First-principles data

C5GeSi4 (space group R3m, no. 160) was studied in PBE0@PBE, where its theoretical widest gap near the Fermi level equals 3.100 eV and its theoretical gap between filled and empty levels equals 3.100 eV.

Within DFT-PBE, T′-CuNd2O4 is found to have an energy of formation of -2.57 eV/atom.

Within DFT (LDA), v_Se^0 (next to 3 Ge) in GeSeSnTe (space group Pm, no. 6) (32-atom cell, from the pure elements) (remark: doubtful: it includes the strain energy of another functional's geometry) is found to have a defect formation energy of 2.13 eV.

Within WC, 1T-PtTe2(10-10) surface (14.0 Å film) (remark: doubtful: it includes the strain energy of another functional's geometry) is found to have a surface energy of 0.72 J/m2.

Within PET-OMAD-S (machine-learned potential), HfN3Zr2 (space group P-3m1, no. 164) is found to have a bulk modulus of 251 GPa.

Within DFT-PBE, Pt3S2Se4(010) surface (space group Cm, no. 8) (5.6 Å film) (remark: doubtful: it includes the strain energy of another functional's geometry) is found to have a surface energy of 0.87 J/m2.

Within DFT-PBE, AsAu4Ga2Li8P (space group Pm, no. 6) is found to have a density of states within about 0.4 eV of the Fermi level of 0.227 states/eV per atom.

Cd2MgO6Zn3 (space group C2, no. 5) was studied in DFT-PBE, where its hole mass (harmonic mean over directions) equals 0.412 m_e, its shear modulus (Hill average) equals 31.72 GPa, its Young's modulus (Hill average) equals 86.96 GPa, its highest zone-centre vibration of the computed cell equals 502.5 cm⁻¹, its energy of mixing from CdZnO2 and MgZnO2 in the P-4m2 structure equals 5.423 meV/atom and its Poisson's ratio (Hill average) equals 0.371.

The (010) surface of NbVO5 (space group Cm) (3.7 Å film) was studied in DFT (r2SCAN), where its electron affinity equals 4.52 eV.

Al2CS(11-20) surface (space group R3m, no. 160) (3.4 Å film) was studied in DFT-PBEsol, where its surface energy equals 0.92 J/m2.

Within DFT (LDA), a (001) thin film of NY (about 7 Å thick, with In for the outermost Y) (remark: doubtful) is found to have a work function of 5.21 eV.

MgO was studied in PBE+D3(BJ), where its bulk modulus equals 155 GPa. When it is measured, the bulk modulus is 160.3 GPa (periclase).

GeNiPdSi(100) surface (space group Pmn2_1, no. 31) (5.0 Å film) was studied in DFT (r2SCAN), where its surface energy equals 1.33 J/m2.

Within SevenNet-l3i5 (machine-learned potential), Al2As3Ga3P2 (space group R3m, no. 160) is found to have an energy of formation of -0.46 eV/atom.

Within revPBE, B2 AlRu is found to have a density of states within about 0.2 eV of the Fermi level of 0.778 states/eV per atom and a mean Fermi velocity of 5.636 10⁵ m/s.

Ga3In2Sb5 (space group R3m, no. 160) was studied in DFT-PBE (remark: doubtful), where its density of states within about 0.4 eV of the Fermi level equals 0.033 states/eV per atom.

Within DFT-PBEsol, Hg2ZnSTe2 (space group Imm2) is found to have a lattice constant a of 4.316 Å, a lattice constant b of 4.385 Å and a lattice constant c of 18.40 Å.

Within DFT-PBEsol, Bi_Hf^0 in BiHfPd (space group I4mm, no. 107) (27-atom cell, from the pure elements) (remark: doubtful: it includes the strain energy of another functional's geometry) is found to have a defect formation energy of 1.21 eV.

Within DFT-PBEsol, Co3Mn (space group R-3m, no. 166) is found to have a density of states within about 0.4 eV of the Fermi level of 1.344 states/eV per atom, a spin polarisation near the Fermi level of -33.72 % and a largest spin moment on one atom of 2.667 μB. Experimentally, Co0.75Mn0.25 (alloy, Fm-3m) has an ordered moment of 0.6 μB (for Co, average moment).

Within DFT-PBEsol, H_i^0 in PdPt3Si4 (space group Pm, no. 6) (32-atom cell) is found to have a largest shift of a host atom of 0.172 Å.

Within PET-MAD-S 1.6 (machine-learned potential), P_S in MoS2Se2Ta (space group P-6m2, no. 187) (1 in 8) (remark: doubtful: it includes the strain energy of another functional's geometry) is found to have a substitution energy of 1.95 eV.

Within DFT-PBE, Hf_Nb (site 3 of 3) in N6Nb5Ta (space group Pmm2, no. 25) (10% Hf) is found to have a lattice constant a of 2.964 Å, a lattice constant b of 8.649 Å, a lattice constant c of 5.136 Å, a mean distance from the doped site to its 6 nearest neighbours of 2.269 Å and a change in volume per atom of 0.821 %.

BiClTe (space group P6_3mc, no. 186) was studied in PBE+D3(BJ), where its theoretical smallest direct gap equals 1.177 eV. Experiment gives it a band gap of 0.77 eV (an absorption edge that doping may raise slightly, at 5 K, by infrared transmission, on thin flakes).

cubic AlP(110) surface (7.7 Å film) was studied in PBE+D3 (remark: doubtful: it includes the strain energy of another functional's geometry), where its surface energy equals 1.15 J/m2.